DFT results

Formula & Symmetry & Functional & Remark & Highest phonon wavenumber at q = 0 (without LO–TO splitting) [cm^-1] & measured \\
\hline
HgAsP & C2 & r2SCAN+rVV10 & without LO-TO splitting & 383 & - \\
ilmenite-type MgNaCl$_3$ & - & r2SCAN & without LO-TO splitting & 310 & - \\
CsBrO$_3$ & R3m & r2SCAN & without LO-TO splitting & 802 & - \\
zincospiroffite (Zn$_2$Te$_3$O$_8$) & - & r2SCAN & without LO-TO splitting & 751 & - \\
Pd-Zr-In compound Pd$_2$ZrIn & Fm$\bar{3}$m & r2SCAN & without LO-TO splitting & 167 & - \\
double perovskite LuBa$_2$SbO$_6$ & - & r2SCAN & without LO-TO splitting & 757 & - \\
Ti-W compound TiW$_7$ & Im$\bar{3}$m & r2SCAN & without LO-TO splitting & 316 & - \\
Gd3YO6 & Cmc21 & r2SCAN & has imaginary modes; without LO-TO splitting & 605 & - \\
C$_6$H$_6$NO$_6$PZn & P2$_1$/m & r2SCAN+rVV10 & has imaginary modes; without LO-TO splitting & 3571 & - \\
monoclinic CsDyMo2O8 & P2/c, monoclinic & r2SCAN & without LO-TO splitting & 970 & - \\
CaMoO4 & I41/amd & r2SCAN & without LO-TO splitting & 946 & CaMoO4 (scheelite, I41/a): highest zone-centre phonon 880 cm⁻¹ (powder, Raman) \\
Y2FeRuO7 & Imma & r2SCAN+U & without LO-TO splitting & 749 & - \\
YCu2Ge2 & I4/mmm & r2SCAN & without LO-TO splitting & 265 & - \\
scandium vanadium oxide (ScVO$_3$) & R$\bar{3}$ & r2SCAN+U & without LO-TO splitting & 671 & - \\
silver vanadium oxide (AgVO$_3$) & R$\bar{3}$ & r2SCAN & without LO-TO splitting & 798 & AgVO3 (C2/c): highest zone-centre phonon 930 cm⁻¹ (powder, ATR-FTIR) \\
magnesium nickel oxide (MgNi$_4$O$_8$) & R$\bar{3}$m & r2SCAN+U & without LO-TO splitting & 661 & - \\